Task: estimate the HSE06 hybrid DFT result for AuIn2 [Fm-3m] (-0.75% uniaxial strain along [110]).
Answer: average volume per atom 23.8 Å^3/atom
Experiment gives unstrained AuIn2 (Fm-3m) a volume of 22.91 Å³/atom (diffraction).

Task: estimate the r2SCAN meta-GGA result for BaRuAs [#129] (constrained to the BaRuP lattice) (remark: without LO-TO splitting).
Answer: highest-frequency Γ mode without LO–TO splitting 279 cm⁻¹

Task: estimate the r2SCAN meta-GGA result for LaYAg2Te4 [P21].
Answer: average volume per atom 31.6 Å^3/atom

Task: estimate the HISS result for Cu3Te2 [#155] (constrained to the Pd3Te2 lattice).
Answer: calculated band-gap energy 0.00 eV

Q: What does SCAN give for RuCuAl6 [#225] (remark: doubtful)?
A: The N(E) within ~0.2 eV of E_F is 0.368 states/eV per atom.

Task: estimate the r2SCAN meta-GGA result for CdHg4Se3Te2 [Imm2].
Answer: minimum optical phonon frequency ω_min at the Γ point (imaginary modes negative) 13.12 cm⁻¹

Q: What does DFT (PBEsol) give for C54 TiGe2 [Fddd] (+0.5% biaxial strain in the (001) plane)?
A: The minimum optical phonon frequency ω_min at the Γ point (imaginary modes negative) is 91.62 cm⁻¹.

Task: estimate the DFT (PBEsol) result for K2Tl2Se3S [#42].
Answer: direction-averaged hole mass m_h (harmonic mean) 0.826 mₑ, VRH shear modulus G 12.10 GPa, Young's modulus (Voigt–Reuss–Hill average) 30.69 GPa, highest zone-center phonon frequency of the computed cell 257.5 cm⁻¹, mixing energy relative to KTlSe2 and KTlS2 in the I4/mcm structure 3.358 meV/atom and ν_H 0.268

Task: estimate the G0W0+BSE result for Na7BiO6 [#146].
Answer: E_b (lowest direct exciton) 1.323 eV and first bright exciton energy E_X 2.664 eV

Task: estimate the SevenNet-l3i5 (machine-learned potential) result for Ga7P3Bi3Sb [#160] (remark: without LO-TO splitting).
Answer: highest-frequency Γ mode without LO–TO splitting 333 cm⁻¹

Task: estimate the optB86b-vdW result for BaPtSn2Si [#107].
Answer: formation energy from the elements -0.69 eV/atom

Q: What does r2SCAN meta-GGA give for CsKC8N6 [#8]?
A: The calculated band-gap energy is 4.20 eV.

Q: What does DFT-LDA give for CdZn5S4Se2 [#156] (+2.25% [0001]/[11-20] shear strain)?
A: The total energy per atom referenced to zero strain is 0.829 meV/atom and the shear stress is 0.574 GPa.

Q: What does PET-MAD-S 1.6 (machine-learned potential) give for BaZnGa3 [I-4m2]?
A: The elastic stiffness c44 is 42.91 GPa, the ν_H is 0.218, the aggregate compressional wave velocity V_P is 3.903 km/s, the v_t (polycrystal) is 2.343 km/s and the θ_D from the mean sound velocity is 275.6 K.

Task: estimate the MS1 result for zinc aluminum selenide [#121].
Answer: energy relative to the P-42m phase -1.34 meV/atom

Task: estimate the r2SCAN meta-GGA result for Mg4PAsI2 [P2/m].
Answer: formation energy from the elements -0.94 eV/atom

Q: What does DFT (PBEsol) give for SnGe7Si4 [P1] (-1.6% biaxial strain in the (001) plane)?
A: The calculated band-gap energy is 0.20 eV.

Task: estimate the HSE06 hybrid DFT result for TaNb2Au6In3 [#65].
Answer: calculated band-gap energy 0.00 eV

Task: estimate the r2SCAN+rVV10 result for Sn3Se4Te2 [P-3m1].
Answer: minimum optical phonon frequency ω_min at the Γ point (imaginary modes negative) 16.99 cm⁻¹

Task: estimate the r2SCAN meta-GGA result for V8Rh [#139] (-1.2% [001] uniaxial strain).
Answer: average lateral strain 0.447 %

Q: What does HISS give for Al2Pt [#140]?
A: The N(E) within ~0.4 eV of E_F is 0.321 states/eV per atom.

Q: What does DFT-LDA give for CsCl-type CoGa (external pressure of 6 GPa)?
A: The N(E) within ~0.2 eV of E_F is 0.660 states/eV per atom and the mean magnitude of the group velocity on the Fermi surface is 2.805 10⁵ m/s.

Q: What does DFT (PBEsol) give for CaIr2As2 [#139]?
A: The average volume per atom is 18.7 Å^3/atom.

Task: estimate the r2SCAN meta-GGA result for MoN2 [P-6m2] (remark: without LO-TO splitting).
Answer: highest-frequency Γ mode without LO–TO splitting 1086 cm⁻¹